DFT results

1. rock-salt RbF in Fm-3m: HSE06@PBE calculated energy band gap 7.80 eV; vs experiment: band gap = 10.3 eV
2. zinc-blende ZnS in F-43m, -1.2% biaxial strain in the (001) plane: HSE06@PBE calculated energy band gap 3.43 eV; vs experiment: unstrained ZnS (β, F-43m): band gap = 3.6 eV (0 K)
3. InAs, at 4.5 GPa: HSE06 calculated energy band gap 0.62 eV; vs experiment: InAs (sphalerite, F-43m) at ambient pressure: band gap = 0.36 eV (at Γ)
4. 2H-SnS₂, -1% biaxial strain in the (0001) plane: GW (G0W0 from PBEsol) calculated energy band gap 2.04 eV; vs experiment: unstrained SnS2 (2H, P-3m1): band gap = 2.2 eV (indirect)